r2SCAN-L run on CdBe2S2Se (R3m) finished: electron effective mass m* = 0.28 m_0
HSE06+D3(BJ) run on CH7N7O4 (Pc), +3.6% (001) biaxial strain, out-of-plane dimension fixed finished: calculated minimum direct band gap = 4.186 eV
r2SCAN+SOC run on Ta-Cu compound TaCu (P4/mmm) finished: density of states N(E) averaged over approximately E_F ± 0.2 eV = 0.806 states/eV per atom
hybrid DFT (HSE06) run on Ta-Ru compound Ta3Ru (Pm-3n) finished: E_form = -0.36 eV atom⁻¹
r2SCAN+rVV10 run on tungsten telluride (WTe2) (Cmce) finished: theoretical density = 9.360 g/cm^3, average nearest-neighbour interatomic distance = 2.735 Å, lattice parameter along the a axis = 3.532 Å, b = 6.086 Å, lattice parameter c = 14.49 Å, average distance from the W site to its 6 nearest neighbors = 2.736 Å; vs experimental value: WTe2 (orthorhombic, Pmn21): density = 9.43 g/cm³ (298 K)
DFT-PBEsol run on L12 TiPd3, under uniaxial strain of -3.6% in the [111] direction, other dimensions fixed finished: density of states N(E) averaged over approximately E_F ± 0.2 eV = 0.509 states/eV per atom, mean Fermi speed = 2.246 10⁵ m/s, ΔE vs. the undeformed cell = 24.86 meV/atom, uniaxial stress (tension positive) = -15.81 GPa
hybrid DFT (HSE06) run on ZrSeS (P-4m2), under uniaxial strain of +1% in the [100] direction, other dimensions fixed finished: calculated minimum direct band gap = 0.761 eV
HSE06+D3(BJ) run on C16H22Br6F2N2Sn (P-1) finished: volume = 12.3 Å3/atom; vs experimental value: volume = 12.91 Å³/atom (296 K, diffraction)
rev-vdW-DF2 run on W4S4Te3Se (Cm), under uniaxial strain of -2.4% in the [010] direction, other dimensions fixed finished: ΔE vs. the undeformed cell = 8.062 meV/atom, uniaxial stress (tension positive) = -5.155 GPa
GW (G0W0 from r2SCAN) run on ZrTeSe4 (C2/m), (100)-plane biaxial strain: +1.5% finished: calculated minimum direct band gap = 0.990 eV
HSE06+D3(BJ) run on C14H12Ag2F6N4S4 (P-1) (remark: doubtful: the cell isn't fully relaxed) finished: electron effective mass m* = 2.34 m_0
DFT-PBEsol run on Cu4Pb2SeSTe4 (Cm) finished: E_form = -0.10 eV atom⁻¹
hybrid DFT (HSE06) run on La-Ni-Cu compound La2NiCu (Amm2), +6.75% [100]/[001] shear strain finished: density of states N(E) averaged over approximately E_F ± 0.2 eV = 0.650 states/eV per atom, mean Fermi speed = 4.031 10⁵ m/s
MACE-MPA-0 (machine-learned potential) run on Ca2CrAs3 (P-1) finished: E_form = -0.68 eV atom⁻¹
EAM (force field) run on Ta-Co-Pt-Al compound TaCoPtAl5 (Pmm2) (remark: doubtful: it relaxed to a cell whose proportions differ from the given one's by over 8%) finished: lowest ω_opt(Γ) (< 0 if imaginary) = 79.96 1/cm
rSCAN run on Ca3GeO5 (P-43m) finished: directional harmonic mean hole mass ⟨1/m_h*⟩⁻¹ = 2.186 m_0